Simulation summary

formula & symmetry & system & method & remark & result & expt. \\
\hline
Ti2Tl3 & Fdd2 & - & PBEsol & - & volume 21 Å^3/atom & - \\
ordered Mg$_{0.4}$Cd$_{0.2}$Zn$_{0.4}$O & #119 & - & HSE06 & - & calculated smallest direct gap 2.725 eV & - \\
LaRu2FeO6 & R3 & -2.4% biaxial strain in the (0001) plane & PBEsol & doubtful & E$_{strained}$ − E$_{unstrained}$ 9.108 meV/atom; average in-plane stress (tensile positive) -5.293 GPa & - \\
ordered In$_{0.75}$Ga$_{0.25}$As$_{0.5}$Sb$_{0.5}$ & #25 & - & r2SCAN & - & distance from arsenic to the furthest atom in its first coordination sphere 2.671 Å & - \\
CuAl$_{2}$O$_{4}$ & #111 & - & PBEsol & - & volume 12 Å^3/atom & CuAl2O4 (Fd-3m): volume = 9.40 Å³/atom (diffraction) \\
Ga$_{3}$Se$_{2}$S & #156 & at 2 GPa & r2SCAN+D3(BJ) & - & calculated energy gap 1.3 eV & - \\
MgZn$_{5}$Se$_{2}$Te$_{4}$ & #156 & +0.75% strain applied along the [1$\bar{1}$00] axis & M06-SX & - & calculated smallest direct gap 1.733 eV & - \\
SrCaMgIn7 & P-4m2 & - & PET-OMat-S (machine-learned potential) & - & volume 29 Å^3/atom & - \\
C & #12 & - & HSE06+BSE & - & binding energy E$_{bind}$ of the lowest momentum-direct exciton 0.304 eV; RI at 589 nm (incl. excitons) 2.415 & C (diamond, Fd-3m): exciton binding energy = 80 meV (free exciton), refractive index = 2.419 (298 K) \\
LaLuO3 & P3m1 & +1.5% uniaxial strain along [11-20], other dimensions held & PBEsol & - & static dielectric constant κ 22 & unstrained LaLuO3 (perovskite, Pnma): static permittivity = 22 (single crystal) \\
La$_{4}$SnSbTe$_{2}$ & #10 & cell parameters taken from La$_{4}$SnAsTe$_{2}$ & r2SCAN+SOC & - & N(E) within ~0.2 eV of E$_{F}$ 0.317 states/eV per atom & - \\
Zn$_{2}$HgTe$_{3}$ & #1 & -1.2% strain applied along the [001] axis & HSE06 & - & volume 28 Å^3/atom & - \\